First-principles data

According to PBE0, stannite copper cadmium germanium sulfide has a theoretical smallest direct gap of 2.252 eV. In experiments on Cu2CdGeS4 (orthorhombic, Pmn21), the band gap is 2.05 eV.
At the DD-RSH-CAM level, BaAl2O4 [Ama2] shows a theoretical smallest direct gap of 7.772 eV. Measurements on BaAl2O4 (P63) find an optical gap of 6.5 eV (roughly, at 10 K, by ultraviolet excitation spectroscopy, on a powder).